Computed values

Sr3MgO (Pm-3m)
functional: DFT-PBEsol
remark: without LO-TO splitting
highest-frequency Γ mode without LO–TO splitting: 196 1/cm

Ga2Se2Te (I41md), -3% uniaxial strain along [001]
functional: hybrid DFT (HSE06)
theoretical band gap E_g: 2.62 eV

zinc-blende CdTe
functional: Stillinger-Weber (force field)
cell volume per atom: 34.0 Å³/atom
experiment: volume 34.01 Å³/atom (diffraction)

BiInSe2 (No. 166)
functional: DFT-PBEsol
remark: without LO-TO splitting
highest-frequency Γ mode without LO–TO splitting: 129 1/cm

Ru2PtNi (No. 25)
functional: MACE-MPA-0 (machine-learned potential)
VRH shear modulus G: 128.3 GPa
polycrystalline Young's modulus (Hill): 330.2 GPa
Poisson's ratio (Voigt–Reuss–Hill average): 0.286
longitudinal sound velocity v_l (polycrystalline): 5.572 km/s
isotropic aggregate V_S: 3.049 km/s
Debye temperature from elastic constants: 422.9 K

Si3C (No. 44), -1.5% isotropic strain within the (001) plane
functional: vdW-DF3-opt2
average DOS within approximately ±0.2 eV of the Fermi level: 0.179 states/eV per atom
E(ε) − E(0): 4.846 meV atom⁻¹
average in-plane stress (tensile positive): -3.182 GPa

La6ZnCd3 (Amm2)
functional: DFT (r2SCAN)
D_calc: 6.661 g/cm³
⟨d_NN⟩: 3.303 Å
a: 5.539 Å
b-axis lattice constant: 5.535 Å
c-axis length: 20.10 Å
mean interatomic distance between zinc and its 8 nearest neighbouring atoms: 3.321 Å

MgCd2AsClI2 (No. 6), in the unit cell of MgZn2AsClI2
functional: DFT (r2SCAN)
remark: without LO-TO splitting
highest-frequency Γ mode without LO–TO splitting: 337 1/cm